First-principles data

When CaRu2P2 (space group I4/mmm) is calculated with r2SCAN meta-GGA, the lattice constant a is 4.046 Å and the lattice constant c is 9.849 Å. In the lab, it shows a = 4.044 Å (122-type tetragonal, powder XRD). We ran GGA-PBEsol on BaSrCaTaO6 (space group Cm) (remark: doubtful: the cell and its end members may not have kept one structure) and found that its energy of mixing from Ba2CaTaO6 and Sr2CaTaO6 in the C2/m structure is 3.746 meV/atom. When Ti2AlC (space group R3m) is calculated with r2SCAN meta-GGA, the density of states within about 0.4 eV of the Fermi level is 0.396 states/eV per atom. When Mn at the Ru position in Ta3Ru (space group Pm-3n) (site fraction 1/8) is calculated with r2SCAN meta-GGA, the substitution energy is 1.50 eV.